Computed values

formula & symmetry & system & functional & remark & atomic volume [Å3/atom] & experimental value \\
\hline
monoclinic Pt2Mn & C2/m & - & r²SCAN & - & 15.0 & - \\
tetragonal GaMn6Ge & P4/mmm & - & rVV10 & not the ground state & 12.2 & - \\
orthorhombic AlPd2Pt & Fmmm & -1% strain applied along the [100] axis & EAM (force field) & doubtful & 14.9 & - \\
monoclinic BiSbSe3 & C2/m & - & LDA & - & 26.9 & - \\
A15 AuNb3 & - & - & SevenNet-l3i5 (machine-learned potential) & - & 18.2 & volume = 17.66 Å³/atom (diffraction) \\
hexagonal SnNi2Sb & P-6m2 & - & PET-OMat-S (machine-learned potential) & - & 17.4 & - \\
trigonal Al6Cu3Pt & P3m1 & - & PET-OMat-S (machine-learned potential) & - & 15.3 & - \\
C6H8Cl2N2Pd & P2/c & +2% biaxial strain in the (010) plane & rVV10 & - & 11.7 & unstrained C6H8Cl2N2Pd (P2/c): volume = 11.60 Å³/atom (296 K, diffraction) \\
Ta3Mo4 & R3m & - & SevenNet-0 (machine-learned potential) & - & 16.8 & - \\
monoclinic Al5Cu2NiIr2 & Cm & -1.5% biaxial strain parallel to (010) & r²SCAN & - & 13.9 & - \\
trigonal AlIn3NAs3 & P3m1 & +2.4% biaxial strain parallel to (0001) & HSE & - & 24.4 & - \\
hexagonal Sn2Al6Mn & P-62m & - & WC & - & 18.2 & - \\
tetragonal VNa2AgSe4 & I-42m & - & PET-OMat-S+D3(BJ) (machine-learned potential) & - & 23.6 & - \\
monoclinic CdAg2GeSe3Te & Cm & +1% strain applied along the [100] axis & SOGGA & - & 26.7 & - \\
tetragonal CuFe2Sc3 & P4/mmm & - & r²SCAN & - & 15.7 & - \\
tetragonal CoCr8 & I4/mmm & - & MACE-MPA-0 (machine-learned potential) & - & 11.7 & - \\
cubic Ag7Ge & Fm-3m & +0.5% biaxial strain parallel to (001) & PET-OMAD-S (machine-learned potential) & - & 16.8 & - \\
NiO & R3m & - & rigid-ion Morse (force field) & doubtful: it relaxed to a cell whose proportions differ from the given one's by over 8% & 11.9 & NiO (Fm-3m): volume = 9.12 Å³/atom (diffraction) \\
hexagonal NiPtFe4 & P6/mmm & +2% biaxial strain parallel to (0001) & r2SCAN+rVV10 & doubtful & 12.7 & - \\
hexagonal ZnSe & P6_3mc & -2.4% strain applied along the [11-20] axis & GGA-PBEsol & - & 22.1 & unstrained ZnSe (F-43m): volume = 22.55 Å³/atom (diffraction) \\
rhombohedral InAgS2 & R-3m & pressure: 16 GPa & HSE & - & 17.2 & InAgS2 (R-3m) at ambient pressure: volume = 19.76 Å³/atom (diffraction) \\
orthorhombic Ni9PtFe2 & Cmmm & - & MACE-MPA-0 (machine-learned potential) & - & 11.5 & - \\
RuNiPtAl & F-43m & - & MACE-MPA-0 (machine-learned potential) & - & 13.7 & - \\
trigonal TaMoTiC3 & P3m1 & pressure: 4 GPa & HSE & - & 10.2 & - \\
Cu2MgCl4 & Aem2 & - & GFN1-xTB (tight binding) & - & 23.1 & - \\
Cs2Rb2AgAuP2 & C2 & - & PET-OMat-S+D3(BJ) (machine-learned potential) & - & 32.2 & - \\
tetragonal Mn2VGe & P4/mmm & -2.4% biaxial strain parallel to (100) & MACE-MPA-0 (machine-learned potential) & - & 11.9 & - \\
MgCu2WN4 & I-42m & +3% uniaxial strain along [100] & PET-MAD-S 1.6 (machine-learned potential) & - & 11.8 & - \\
hexagonal Mg3S2Te & P6_3mc & - & HSE & - & 25.9 & - \\
monoclinic Sn6AgNi2 & C2/m & +0.75% biaxial strain parallel to (001) & PET-MAD-S 1.6 (machine-learned potential) & - & 21.7 & - \\
Rb2Cd2SbBi & P4mm & - & r²SCAN & - & 35.4 & - \\
cubic Pd7Ir & Fm-3m & - & r²SCAN & - & 14.8 & - \\